compound	space group	case	theory	remark	result	experimental value
intermetallic Mg₄PdRh	Cmmm	-	HSE06	-	DOS near E_F (about ±0.2 eV) 0.273 states/eV per atom	-
Co₃AsO₈	R3̄m	-	r2SCAN-L	-	theoretical electronic band gap 0.00 eV	-
L10 PtCo	P4/mmm	-	PBEsol	not the ground state	net magnetic moment μ 0.00 μB per atom	net moment 1.2 μB/atom
intermetallic Sc₂PdZn	Fm3̄m	-	PBEsol	-	cell volume per atom 17.7 Å³/atom	-
ordered SnCd₀.₅Zn₀.₅Se₂	I4̄2m	-	PBEsol	-	cell volume per atom 30.5 Å³/atom	-
Cs2H2SSe	P-1	-	PBEsol	-	cell volume per atom 30.7 Å³/atom	-
iron cobalt nickel boride (Fe₄CoNi₃B₄)	Amm2	-	SOGGA	-	DOS near E_F (about ±0.4 eV) 0.760 states/eV per atom; spin polarization near E_F -27.54 %; maximum atom-resolved spin moment 2.118 Bohr magnetons	-
nickel indium oxide (NiIn₂O₄)	Fd3̄m	spin-unpolarized	BLYP	doubtful: it includes the strain energy of another functional's geometry	energy with respect to the ferromagnetically initialized state 656.6 meV per Ni atom	-
intermetallic AgCu₃In₃	I4mm	-	PBEsol	-	DOS near E_F (about ±0.2 eV) 0.347 states/eV per atom	-
ordered Sn₀.₇₅Si₀.₂₅O₂	I4̄2m	in the Zr₃SiO₈ lattice	HSE06	-	theoretical E_g^dir 3.003 eV; m_h* (harmonic average over directions) 1.098 m0	-
W₃S₂Se₄	P3m1	+1.5% [112̄0] uniaxial strain, lateral dimensions fixed	HSE06+D3	-	theoretical E_g^dir 1.138 eV; m_h* (harmonic average over directions) 0.793 m0; strain energy E_s 2.495 meV per atom; uniaxial tensile stress (negative in compression) 3.178 GPa	-
Ga₂Al₄Sb₃As₃	P3m1	-	LDA	-	m_h* (harmonic average over directions) 0.167 m0	-
BaAg₂C₂O₆	P3̄	-	r2SCAN+rVV10	-	crystal density 4.776 g/cm^3; average distance from each atom to its closest neighbor 1.594 angstrom; a 5.570 angstrom; unit cell dimension c 6.122 angstrom; ⟨d⟩ from the Ba site to its 6 NNs 2.642 angstrom	-
intermetallic Sc₃RhCo₂	I4/mmm	I4/mmm-ordered, unlike-pair fraction 56%	rMS-RPBEl	-	theoretical electronic band gap 0.00 eV	-
calcium lead telluride (CaPb₂Te₃)	Immm	-	HSE06	-	a 4.582 angstrom; b-axis length 6.475 angstrom; unit cell dimension c 13.78 angstrom; crystal density 6.802 g/cm^3; average distance from each atom to its closest neighbor 3.223 angstrom	-
intermetallic UPt₂In	I4/mmm	+2% biaxial strain parallel to (001)	r²SCAN	-	theoretical electronic band gap 0.00 eV	-
ordered CdSe₀.₇₅Te₀.₂₅	Cm	+2.4% biaxial strain in (100), no Poisson relaxation	r²SCAN	-	m_h* (harmonic average over directions) 0.263 m0; strain energy E_s 10.30 meV per atom; average of the two in-plane principal stresses (tension taken as positive) 2.370 GPa	-
hafnium cobalt carbide (Hf₂Co₆C)	Fm3̄m	ferromagnetic	PBEsol	-	DOS near E_F (about ±0.2 eV) 0.552 states/eV per atom; spin polarization near E_F -32.57 %; maximum atom-resolved spin moment 0.365 Bohr magnetons	-
intermetallic Y₂Hf₃NbRh₆	I4mm	-	AM05	doubtful: it includes the strain energy of another functional's geometry	heat of formation -0.71 eV atom⁻¹	-
HP3-silicon(IV) sulfide	-	-	PBEsol	-	conduction-band effective mass 0.50 m0	-
monoclinic Ba₂BiTaO₆	-	+3% biaxial strain in (010), no Poisson relaxation	PBEsol	-	average of the two in-plane principal stresses (tension taken as positive) 8.075 GPa	-
Zn4S2SeTe	P4/mmm	-	rSCAN	-	DOS near E_F (about ±0.2 eV) 0.173 states/eV per atom	-
ordered K₀.₅Na₀.₅TaO₃	Amm2	5 GPa	PBEsol	-	cell volume per atom 12.2 Å³/atom	-
CoPd2NiSi4	Pm	-	r²SCAN	-	a 5.392 angstrom; b-axis length 3.315 angstrom; unit cell dimension c 5.938 angstrom; crystal density 6.926 g/cm^3; average distance from each atom to its closest neighbor 2.325 angstrom; β (conventional cell) 90.01 deg	-
beryllium zinc selenide (Be₂ZnSe₃)	Cc	-	PBEsol	-	heat of formation -0.74 eV atom⁻¹	-
moissanite-6H (carborundum)	-	input structure in space group P63mc	LDA	-	heat of formation -0.27 eV atom⁻¹	formation enthalpy -65.2 kJ/mol (6H, 298 K)
ordered MgSn₀.₅Ge₀.₅P₂	I4̄	-	MACE-MPA-0 (machine-learned potential)	-	cell volume per atom 23.8 Å³/atom	-
InAl₅As₃P₃	P3m1	-1.5% [112̄0] uniaxial strain	HSE06	-	average strain perpendicular to the loading direction 0.370 %	-
niobium nickel silicide (Nb₂Ni₃Si₄)	P3̄m1	-	HSE06	-	DOS near E_F (about ±0.2 eV) 0.235 states/eV per atom	-
barium lead rhodium germanide (BaPbRhGe₂)	I4mm	-	HSE06	-	DOS near E_F (about ±0.2 eV) 0.294 states/eV per atom; VRH shear modulus G 37.10 GPa; VRH-averaged elastic modulus E 95.80 GPa; second-order elastic constant C11 139.6 GPa; second-order elastic constant C12 42.90 GPa; second-order elastic constant C13 48.46 GPa	-
MnTe2	Cmce	+0.8% biaxial strain in the (001) plane	HSE06	-	net magnetic moment μ 1.05 μB per atom	-
intermetallic AgRu	R3̄m	-	LDA	-	theoretical electronic band gap 0.00 eV	-